Calculated properties

CAM-B3LYP predicts that C4H10N4Te2 (P-1, #2) (at 4 GPa) has a calculated smallest direct gap of 5.818 eV.
AM05 predicts that Sc2RhCoGa4 (Amm2, #38) has a density of states within about 0.2 eV of the Fermi level of 0.712 states/eV per atom.
SevenNet-0 (machine-learned potential) predicts that Ti3Ni4Ge2Si2 (Immm, #71) (+1% biaxial strain in the (001) plane) has a volume of 13.4 Å³ per atom.
DFT-r2SCAN predicts that Fe3Sn4 (C2/m, #12) has a volume of 19.0 Å³ per atom.
DFT-PBEsol gives W2Ta2C3 (C2/m, #12) an energy of formation of -0.38 eV per atom.
mBEEF gives YScTe4 (C2/c) a density of states within about 0.4 eV of the Fermi level of 0.285 states/eV per atom.
HSEsol gives NbS (P63/mmc, #194) (started as wurtzite) a calculated band gap of 0.00 eV.
MACE-MPA-0+D3(BJ) (machine-learned potential) predicts that Sr3HfSnO7 (I4mm) has a lowest optical phonon at the zone centre (negative if imaginary) of 52.20 cm⁻¹.
PET-OMat-S (machine-learned potential) predicts that Cd6S4SeTe (Cm, #8) has a volume of 28.3 Å³ per atom.
MACE-MPA-0 (machine-learned potential) predicts that In2Pb3S3Te3 (R3m, #160) (remark: doubtful: it includes the strain energy of another functional's geometry) has an energy of formation of -0.36 eV per atom.
HSE06+D3 gives C2N2S3 (Pnma, #62) (at 6 GPa) a lattice constant a of 9.622 Å, a lattice constant b of 11.85 Å, a lattice constant c of 3.716 Å, a density of 2.323 g/cm³, a mean distance to the nearest neighbour of 1.428 Å and a shortest distance from S to its first shell of neighbours of 1.664 Å. When C2N2S3 (Pnma) is measured, a = 10.14, b = 12.82, c = 4.35 Å (diffraction, on the paper's own axes).
HSE06@PBE gives tetragonal PtS (+0.75% biaxial strain in the (001) plane) a calculated smallest direct gap of 1.589 eV. Experiment gives unstrained PtS (tetragonal, B17, P42/mmc) an optical gap of 0.8 eV (polycrystal).
DFT-HSE06 predicts that Cr3MnSe8 (R-3m, #166) has a largest spin moment on one atom of 3.621 μB.
AM05 predicts that W5P4 (I4/m, #87) has a density of states within about 0.2 eV of the Fermi level of 0.336 states/eV per atom.
SevenNet-l3i5 (machine-learned potential) gives TiCrIr6 (P4/mmm, #123) an elastic constant C44 of 187.8 GPa, a Poisson's ratio (Hill average) of 0.302, a longitudinal speed of sound in a polycrystal of 5.321 km/s, a transverse speed of sound in a polycrystal of 2.833 km/s and an elastic Debye temperature of 388.7 K.
r2SCAN+rVV10 predicts that Ca2Li2STeF2 (P4mm, #99) has an energy of formation of -2.64 eV per atom.